DFT results

Formula & Symmetry & experiment & Method & Remark & Result \\
\hline
cubic NpIr$_2$ & No. 227 & volume 17.46 Å³/atom (diffraction) & DFT (LDA) & - & average volume per atom 16.9 Å^3/atom \\
monoclinic NaSr$_2$Fe$_2$N$_3$ & No. 15 & - & mTASK & - & magnetic moment per atom 0.00 Bohr magnetons per atom \\
monoclinic GdHO$_2$ & No. 11 & - & HSEsol & - & calculated bandgap energy 5.24 eV \\
monoclinic AlGaTa$_2$O$_8$ & No. 8 & - & DFT (PBEsol) & doubtful & conduction-band effective mass 1.33 m_e \\